Formula	Symmetry	System	expt.	Functional	Result
Hg3Cu3P4	P-43m	-	-	DFT (PBEsol)	ρ 8.128 g/cm^3; average nearest-neighbor distance 2.493 Å; a 5.720 Å; mean Hg-site bond distance (CN = 8) 2.862 Å
γ-CuBr	F-43m	-0.8% uniaxial strain along [110]	-	DFT (PBEsol)	strain energy 0.177 meV per atom; uniaxial stress (tension positive) -0.295 GPa
tetragonal Mo2N	-	-	volume = 11.76 Å³/atom (diffraction)	r2SCAN meta-GGA	volume 12.0 Å³/atom
marcasite FeS2	Pnnm	under uniaxial strain of -1.6% in the [001] direction	-	DFT-LDA	lowest zone-center optical phonon frequency (negative if imaginary) 214.2 cm⁻¹
ordered Hf0.25Ti0.75O2	P2	biaxial ε_∥ = +2.25%, (001) plane	-	r2SCAN0	calculated direct gap E_g,dir 5.261 eV
Ti3VC2N2	R-3m	-	-	PET-OMAD-S (machine-learned potential)	Hill-averaged shear modulus G_H 172.7 GPa; Young's modulus E in the Hill approximation 428.0 GPa; elastic stiffness c11 493.6 GPa; elastic stiffness c12 147.8 GPa; elastic stiffness c13 180.3 GPa; elastic stiffness c33 459.7 GPa
BaSrGa4Te8	C2	+1.5% uniaxial strain along [001]	-	PET-OMat-S (machine-learned potential)	volume 35.5 Å³/atom
ordered AuBr0.5I0.5	Amm2	-	-	PBE+D3(BJ)	volume 28.0 Å³/atom